DFT results

HfTiCN (R3m); r2SCAN+rVV10; intermediate principal plasma energy normalized to the largest 1; solar absorptivity of a planar surface 46 %; T_vis (daylight, 10 nm thick film) 62 %; plasmonic quality factor −ε1/ε2 at 633 nm 0.00; 633 nm reflectivity 27 %; polarization-dependent reflectance difference (633 nm) 0 points
Sr2Ag12Al5 (R-3m), (10-10) surface; r2SCAN; E_vac − EF 3.81 eV
ordered In₀.₅Al₀.₅Sb (P4̄m2); phonons at Γ and the response to a field (r2SCAN+rVV10); static dielectric constant used in AMSET 13.7; effective polar phonon energy 25 meV
manganese selenogallate (I4̄2m); r2SCAN; B0 41 GPa [experimental value: MnGa2Se4 (low-pressure tetragonal phase, I-4): bulk modulus 44 GPa (high-pressure X-ray diffraction)]
GaSiO₃ (P3̄1m); r2SCAN (remark: the crystal is unstable); energy liberated by reaction with solid H2O 0.51 eV per molecule
W₂Si(013) slab (Fddd); r2SCAN+rVV10; E_vac − EF 4.69 eV
MnIrO₄ (I4₁md), temperature: 300, mass of: Ir, mass: 54.9; Boltzmann equation in r2SCAN, with Ir's mass set to 54.9 (remark: without scattering by spins); Tr(κph)/3 at T = 300 K from the phonon Boltzmann equation at the r2SCAN level, with one atomic species assigned a different mass 51.77 W/m-K; lattice thermal conductivity along the most conductive direction at 300 K (BTE, r2SCAN, atomic mass of one element changed) 65.45 W/m-K; κ_lat along the lowest-conductivity axis (T = 300 K, BTE, r²SCAN, mass of one atomic species changed) 44.93 W/m-K; ratio of maximum to minimum directional lattice thermal conductivity at 300 K from the Boltzmann transport equation with r2SCAN and an altered atomic mass for one element 1.46; direction-averaged κL at 300 K without isotope scattering (r2SCAN phonon BTE, modified atomic mass for one element) 51.88 W/m-K; BTE-calculated LTC along the a axis at 300 K using r2SCAN with one element assigned a different mass 44.93 W/m-K
Cu2SnTeSe2 (Cmc21); r2SCAN+rVV10; magnetization M 0.00 μ_B/atom
orthorhombic MgSiN2 (Pna21), temperature: 300; PBEsol; largest eigenvalue of the κl tensor at 300 K (Peierls–Boltzmann equation, DFT-PBEsol) 55.01 W/m-K; average κL at 300 K without isotope scattering (PBEsol, phonon BTE) 54.67 W/m-K; 4ph share of the total scattering rate of heat-carrying phonons in a PBEsol phonon BTE calculation at 300 K 2.5 %; MFP above which phonons contribute half of κL at 300 K from the Boltzmann transport equation with PBEsol 195.0 nm; a-axis lattice thermal conductivity at 300 K (BTE, PBEsol) 47.86 W/m-K; κL along b at 300 K (BTE, PBEsol) 55.01 W/m-K [experimental value: thermal conductivity 23 W/(m K) (ceramic, 300 K)]
cubic nickelous oxide; r2SCAN+DMFT at 600 K with no U on the anions; optical absorption edge of the insulator at α = 5 μm⁻¹ from dynamical mean-field theory 4.4 eV; DMFT solar absorptance of an insulating film 200 nm thick 0.00 %; DMFT-calculated linear absorption coefficient for 633 nm light 0.0 per μm; 633 nm optical reflectivity within DMFT 11 %; Eg (paramagnetic, DMFT optics) 3.0 eV [experimental value: band gap 4.0 eV (rocksalt (cubic))]
YPt₂In (P6₃/mmc); r2SCAN; phonon-limited resistivity at 300 K along the most conductive direction (r2SCAN) 20.54 μΩ cm; maximum-to-minimum directional resistivity ratio from the r²SCAN functional 1.40; r2SCAN electron-phonon resistivity at 77 K in the Ziman approximation 4.53 μΩ cm; r2SCAN relative temperature coefficient of the electron-phonon resistivity, d(ln ρ)/dT, at 300 K 0.347 % per K; Drude mean free time of electrons at 300 K from the r2SCAN functional 9.4 fs; Drude plasma frequency calculated with r2SCAN 4.80 eV
Dy₄MgS₇ (Cm); BSE on r2SCAN; linear dichroism in S K-edge XAS 0.08 Mb; redshift of the first sulfur K-edge peak from the conduction band onset by the Bethe-Salpeter equation -7.2 eV
UIr3B2 (P6/mmm), (30-31) surface; r2SCAN; E_vac − EF 4.25 eV
YCo₂B₂ (I4/mmm); r2SCAN+rVV10; B0 158 GPa
Tm₄NiTl(110) slab (F4̄3m), no spin; r2SCAN; surface energy per unit area 1.25 J/m2
MnTaO₄ (P1̄); r2SCAN+U; r2SCAN+U BTE phonon MFP at 50% thermal conductivity accumulation at 300 K 48.2 nm; r2SCAN+U BTE 4ph share of heat-carrying phonon scattering at T = 300 K 4.3 %
Rb₂Te₃ (Pnma), temperature: 300; Boltzmann equation in the hybrid HSE06; average lattice thermal conductivity at 300 K from the Boltzmann transport equation (HSE06) 0.31 W/m-K; phonon thermal conductivity κph in the direction where it is lowest, from the Boltzmann equation with HSE06 at 300 K 0.24 W/m-K; κL,max/κL,min at 300 K (HSE06, BTE) 1.47; mean frequency-normalised phonon linewidth at 300 K from HSE06 Boltzmann transport 5.70 %; off-diagonal share of the lattice thermal conductivity at 300 K in an HSE06 BTE calculation 33.79 %
Ag2Ga2TeS3 (C2); r2SCAN; magnetization M 0.00 μ_B/atom
Pd₂As (Cmc2₁); r2SCAN; G 32 GPa; tensile modulus 88 GPa
Ca₄RuN₄ (P1̄); r2SCAN; formation energy per atom -0.78 eV atom⁻¹
La₂CF (R3̄m); r2SCAN; intermediate principal plasma energy normalized to the largest 1; solar absorptivity of a planar surface 59 %; T_vis (daylight, 10 nm thick film) 62 %; plasmonic quality factor −ε1/ε2 at 633 nm 0.00; 633 nm reflectivity 21 %; polarization-dependent reflectance difference (633 nm) 3 points
Sr5Zn6 (Cmmm); r2SCAN; G 11 GPa; tensile modulus 29 GPa
xenotime yttrium(III) phosphate; r2SCAN0; magnetization M 0.00 μ_B/atom
KGaTe₂ (I4̄2d); evGW0; calculated bandgap 2.69 eV